Simulation summary

vdW-DF-C09 gives wurtzite InAs [P63mc] a bulk modulus of 55 GPa. Experiment gives InAs (zincblende, F-43m) a bulk modulus of 58.1 GPa.
MACE-MPA-0 (machine-learned potential) predicts that In3Al2P5 [Imm2] has a shear modulus (Hill average) of 36.56 GPa, a Young's modulus (Hill average) of 95.64 GPa, a Poisson's ratio (Hill average) of 0.308, a Vickers hardness (empirical estimate) of 5.520 GPa, a longitudinal speed of sound in a polycrystal of 5.878 km/s and a transverse speed of sound in a polycrystal of 3.096 km/s.
PET-OMAD-S+D3(BJ) (machine-learned potential) predicts that chalcopyrite CuGaSe2 [I-42d] (+1.5% biaxial strain in the (001) plane) has a lowest optical phonon at the zone centre (negative if imaginary) of 55.06 cm⁻¹.
PBE0 gives RuSe2 [Pnnm, #58] (uniaxial [010] strain of -0.8%) a theoretical band gap of 2.05 eV. When unstrained RuSe2 (Pa-3) is measured, the band gap is 0.9 eV.
DFT-PBEsol gives rock-salt TiN [Fm-3m] a volume of 9.3 Å³/atom. In the lab, TiN (Fm-3m) shows a volume of 9.49 Å³/atom (diffraction).
HSEsol gives a 2D slab of O8Sn3V2 (isotropic in-plane strain of +1.2%) a theoretical band gap of 3.15 eV.
DFT (LDA) gives AlB2-type HfB2 [P6/mmm] (remark: without LO-TO splitting) a top optical phonon of 849 cm-1.
SevenNet-0 (machine-learned potential) gives CuNi4Sn5 [P4/m, #83] (remark: without LO-TO splitting) a top optical phonon of 139 cm-1.
SevenNet-0 (machine-learned potential) predicts that CoCu [Pm-3m] has a volume of 11.5 Å³/atom.
DFT-PBEsol predicts that TiCoCuAl [P4mm] has a volume of 12.7 Å³/atom.
DFT-PBEsol predicts that a 2D slab of I2Mg has an ionization energy of 6.38 eV.
PBE+U predicts that EuCo3Sn2 [P6/mmm] has a volume of 18.2 Å³/atom.
PET-OMAD-S (machine-learned potential) predicts that CN2NbW2 [P-6m2, #187] (biaxial ε∥ = -2.4%, (0001) plane) has an energy relative to the unstrained cell of 25.73 meV/atom and a mean in-plane stress, positive in tension of -17.21 GPa.
rSCAN predicts that AlCu2GaSe4 [I-4, #82] (remark: doubtful: it includes the strain energy of another functional's geometry) has an energy of formation of -0.67 eV/atom.
DFT-r2SCAN predicts that Bi4Sb2STe8 [C2/m] (remark: doubtful: it includes the strain energy of another functional's geometry) has an energy of formation of -0.23 eV/atom.
DFT-PBEsol gives a 2D slab of Ga2SeTe (isotropic in-plane strain of -0.5%) (remark: doubtful) an electron affinity of 4.08 eV.
Tersoff (force field) predicts that Ge3Si5 [Amm2, #38] (biaxial ε∥ = +4.5%, (001) plane) has a lowest optical phonon at the zone centre (negative if imaginary) of 121.1 cm⁻¹.
DFT-r2SCAN gives CoRu [R-3m, #166] (remark: doubtful: it includes the strain energy of another functional's geometry) an energy of formation of 0.21 eV/atom.
DFT-PBE gives Hf2O8SiTi [I-4m2, #119] a hole mass (harmonic mean over directions) of 4.314 m_e.
SevenNet-0 (machine-learned potential) predicts that CdGa4O8Zn [C2/m, #12] has a bulk modulus of 174 GPa.
DFT-PBEsol predicts that wolframite-type O4WZn (under +4.5% shear between [100] and [010]) has a mean distance to the nearest neighbour of 1.874 Å, a shortest distance from Zn to its first shell of neighbours of 2.010 Å and a longest distance from Zn to its first shell of neighbours of 2.283 Å.
DFT-r2SCAN predicts that GeO4Zr [P-4m2, #115] (fixed ZrTiO4 cell) has a mean distance to the nearest neighbour of 1.967 Å and a mean distance from the Ge site to its 4 nearest neighbours of 1.939 Å.
SevenNet-0 (machine-learned potential) gives CaIn4La3 [I4mm, #107] (remark: doubtful: it relaxed to a cell whose proportions differ from the given one's by over 8%) a volume of 30.4 Å³/atom.
DFT-PBE predicts that Be2Hg3S8Zn3 [P3m1, #156] has a volume of 21.0 Å³/atom.
DFT-PBEsol predicts that ZnS [P3m1] (-1% biaxial strain in the (0001) plane) has a volume of 19.0 Å³/atom. Measurements on unstrained ZnS (P63mc) find a volume of 19.81 Å³/atom (diffraction).
GFN1-xTB (tight binding) gives zinc-blende CSi (uniaxial [001] strain of +2%) a volume of 11.4 Å³/atom. Measurements on unstrained CSi (F-43m) find a volume of 10.35 Å³/atom (diffraction).
MACE-MPA-0 (machine-learned potential) gives HfN6TiZr4 [Pm, #6] a lowest optical phonon at the zone centre (negative if imaginary) of 100.4 cm⁻¹.
PET-MAD-S 1.6 (machine-learned potential) predicts that O4TiZr [Cmmm, #65] (biaxial ε∥ = +1.2%, (001) plane) has a volume of 11.8 Å³/atom.
SevenNet-l3i5 (machine-learned potential) predicts that Nb3P5Ta2 [C2/m, #12] (remark: without LO-TO splitting) has a top optical phonon of 362 cm-1.
DFT-PBEsol gives B2Ba3N4 [P2_12_12_1, #19] (biaxial ε∥ = +0.8%, (001) plane) a longest distance from B to its first shell of neighbours of 1.355 Å and a strain normal to the (001) plane of -0.813 %.
PET-OMat-S (machine-learned potential) gives Ga4Mg3N8Zn3 [C2, #5] a shear modulus (Hill average) of 42.46 GPa, a Young's modulus (Hill average) of 110.3 GPa, a Poisson's ratio (Hill average) of 0.299, a longitudinal speed of sound in a polycrystal of 5.454 km/s, a transverse speed of sound in a polycrystal of 2.919 km/s and an elastic Debye temperature of 421.4 K.
DFT-PBEsol gives a sheet of ZnSeO4 a mean distance to the nearest neighbour of 1.778 Å, a height between the outermost atoms of 4.223 Å, a lattice constant a of 4.648 Å, a lattice constant b of 4.848 Å and a mean distance from the Se site to its 4 nearest neighbours of 1.769 Å.